DFT results

[DFT-PBEsol] Hg2Pt2Ga [P4/mbm]: mean atomic volume = 18 Å³ per atom
[PET-OMat-S (machine-learned potential)] wurtzite lithium bromide [P63mc], under an applied pressure of 3 GPa: mean atomic volume = 23 Å³ per atom [measured: LiBr (Fm-3m) at ambient pressure: volume 20.81 Å³/atom (diffraction)]
[DFT-HSE06] Sc2AsS [R-3m]: mean atomic volume = 19 Å³ per atom
[r2SCAN+rVV10] C21H12OS2 [P2/c]: mean atomic volume = 10 Å³ per atom [measured: volume 10.89 Å³/atom (293 K, diffraction)]